When cubic Rb2LiAsF6 (space group Fm-3m, #225) is calculated with AM05, the calculated bandgap is 4.58 eV.
When O1-NiO2 (space group P-3m1, #164) (+0.8% uniaxial strain along [1-100]) is calculated with HSE06+D3 (remark: doubtful: the k-points may have missed a band edge, or a crossing of bands), the calculated bandgap is 2.60 eV.
When orthorhombic Pd3Ni4 intermetallic (space group Imm2, #44) (spins ferromagnetic) is calculated with DFT (PBEsol), the calculated bandgap is 0.00 eV.
When trigonal barium lanthanum selenide (BaLa2Se3) (space group P-3m1, #164) is calculated with PBEsol+SOC, the calculated bandgap is 0.00 eV.
We ran r2SCAN+D3(BJ) on trigonal Nb2SSeTe2 (space group P3m1, #156) (P3m1 order with 27% unlike pairs) and found that its calculated bandgap is 0.00 eV.
When beta-InSe (space group P6_3/mmc, #194) (+2.4% shear strain between [1-100] and [11-20]) is calculated with B3PW91, the calculated bandgap is 1.57 eV. Experimentally, InSe (P63/mmc) has a band gap of 1.34 eV (as the energy of the lowest free exciton, at 17 K, by optical absorption, on a single crystal).
When Gd3Pb7 (space group Cmmm) is calculated with HSEsol, the calculated bandgap is 0.00 eV.
When trigonal NbCrSi3C5 (space group P3m1, #156) is calculated with DFT (PBEsol), the calculated bandgap is 0.00 eV.